Crystal	Symmetry	System	Functional	Remark	Result	measured
Ge8 Pb1 Sn3	P3m1, no. 156	-0.75% biaxial strain parallel to (11-20)	DFT (r2SCAN)	-	strain energy Es 1.263 meV/atom; half-trace of the in-plane stress tensor (compression negative) -0.996 GPa	-
A-type Y2O3	P-3m1	-	DD-RSH-CAM+SOC	-	calculated electronic band gap 7.1 eV	Y2O3 (Ia-3): band gap = 5.6 eV (approximate)
Al2 Bi1 P1	I-42d, no. 122	uniaxial [001] strain of -1.5%	DSH	-	calculated Eg^dir 1.337 eV	-
Al1 Ca3 N1	Pm-3m, no. 221	lattice fixed to that of Ca3GaN	DFT (LDA)	without LO-TO splitting	top zone-centre optical mode 317 cm^-1	-
Au2 Cd2 La1	Fmmm, no. 69	-	DFT (r2SCAN)	-	D(E) averaged from about 0.4 eV below to about 0.4 eV above EF 0.497 states/eV per atom; highest Gamma-point phonon wavenumber of the calculated cell 162.7 cm^-1	-
Hf1 S4 Se2 V2	P-3m1, no. 164	-	HSE06+D3(BJ)	doubtful	calculated electronic band gap 0.3 eV	-
Fe4Al3Ge	Im-3m	-	DFT-PBEsol	-	ΔEf -0.3 eV per atom	-
Ba3 F3 N1	Pm-3m, no. 221	-	hybrid DFT (HSE06)	-	calculated electronic band gap 1.6 eV	-
F6 Ir1 Na1 Tl2	Fm-3m, no. 225	lattice fixed to that of K2NaIrF6	DFT (LDA)	-	calculated Eg^dir 1.668 eV	-
Br1 I4 Na5	I4/mmm, no. 139	-	DFT (r2SCAN)	-	ΔEf -1.7 eV per atom	-
La1 Pt3 Zn2	P6/mmm, no. 191	-	DFT-PBEsol	-	ΔEf -0.8 eV per atom	-
chalcopyrite AISe	-	uniaxial [110] strain of -3%	r²SCAN+D4	-	volume per atom 28 A^3/atom	unstrained AgInSe2 (I-42d): volume = 27.00 Å³/atom (diffraction)
Al4 Fe1 Mn3	P4/mmm, no. 123	+1.5% biaxial strain parallel to (110)	SevenNet-0 (machine-learned potential)	without LO-TO splitting	top zone-centre optical mode 293 cm^-1	-
Mg1 Se2 Te1 Zn2	P3m1, no. 156	-	LAK	-	volume per atom 27 A^3/atom	-
As1 Ca2 N1 Sr1	P4/mmm, no. 123	-	DFT-PBEsol	-	elastic tensor component C33 137.4 GPa; elastic tensor component C44 40.52 GPa; Hill-averaged Poisson ratio 0.175; longitudinal wave velocity of the polycrystalline aggregate 5.785 km s⁻¹; polycrystalline shear wave velocity 3.631 km s⁻¹; Debye temperature derived from elastic moduli 422.0 K	-
Cs1 I2 Rb1 S6	Pm, no. 6	-	DFT-PBEsol	without LO-TO splitting	top zone-centre optical mode 335 cm^-1	-
Al1 Ga1 N1 Sb1	P3m1, no. 156	-	DFT (r2SCAN)	-	ρ 5.336 g/cm³; ⟨dNN⟩ 2.240 Å; length of lattice vector a 3.125 Å; cell length c 17.11 Å; mean Sb-site bond distance (CN = 4) 3.038 Å	-
Cu3 Pt2	R-3m, no. 166	+2.4% biaxial strain parallel to (0001)	DFT (r2SCAN)	-	volume per atom 14 A^3/atom	-
CdO (cadmium monoxide)	Fm-3m, no. 225	-1.2% biaxial strain parallel to (001)	DFT (r2SCAN)	-	ρ 8.279 g/cm³; ⟨dNN⟩ 2.325 Å; shortest center-to-vertex distance in the O coordination polyhedron 2.325 Å; longest center-to-vertex distance in the O coordination polyhedron 2.383 Å; strain component in the direction normal to (001) 1.269 %	unstrained CdO (Fm-3m): density = 8.238 g/cm³
La3 S2 Te1	P-3m1, no. 164	-	hybrid DFT (HSE06)	-	calculated electronic band gap 0.0 eV	-
L12 AuNi3	-	-	DFT-PBEsol	-	elastic tensor component C12 177.6 GPa; elastic tensor component C44 112.7 GPa; largest single-site spin moment (m_max) 0.487 Bohr magnetons; Hill-averaged Poisson ratio 0.328; longitudinal wave velocity of the polycrystalline aggregate 5.011 km s⁻¹; polycrystalline shear wave velocity 2.537 km s⁻¹	-
Al1 As1 P1 Tl1	Cm, no. 8	-	PET-OMat-S (machine-learned potential)	-	wavenumber of the lowest-lying optical phonon at the Brillouin zone centre (negative if imaginary) 31.58 cm^-1	-
Pd5 Sn1	R32, no. 155	lattice fixed to that of Au5Sn	DFT (r2SCAN)	without LO-TO splitting	top zone-centre optical mode 121 cm^-1	-
Ir1 Te2 Tl1	P-3m1, no. 164	-	LDA+SOC	-	calculated electronic band gap 0.0 eV	-
Cu2 Sn1	P4/nmm, no. 129	-	DFT (r2SCAN)	-	ρ0 × λ (∥ c) 9.587 10⁻¹⁶ Ω m²	-
Bi1 O2 S1 Y1	P3m1, no. 156	-	LC-ωPBE	-	calculated Eg^dir 8.307 eV	-
Ga1 In4 P4 Sb1	Imm2, no. 44	at p = 1.5 GPa	hybrid DFT (HSE06)	-	length of lattice vector a 4.162 Å; b lattice parameter 4.164 Å; cell length c 29.61 Å; ρ 5.013 g/cm³; ⟨dNN⟩ 2.526 Å; shortest center-to-vertex distance in the Sb coordination polyhedron 2.735 Å	-
NbTaAl10	P312	-	PET-OMat-S (machine-learned potential)	-	modulus of rigidity (Hill average) 77.13 GPa; E_Hill 186.4 GPa; elastic tensor component C11 190.8 GPa; elastic tensor component C12 53.92 GPa; elastic tensor component C13 64.83 GPa; elastic tensor component C33 212.7 GPa	-
Al4 Ca2 S7 Se1	Pm, no. 6	-	DFT-PBEsol	-	bulk modulus B 43 GPa	-
Cs3Ag2AuCl6	C2/m	-	BEEF-vdW	doubtful	orientationally averaged effective hole mass (harmonic average) 4.393 m_e	-
Ag2 Be1 Ge1 Se1 Te3	P1, no. 1	-	DFT (r2SCAN)	without LO-TO splitting	top zone-centre optical mode 458 cm^-1	-
Cr2 Mn1 Ta1	F-43m, no. 216	+1.2% biaxial strain parallel to (111)	DFT-PBEsol	-	volume per atom 13 A^3/atom	-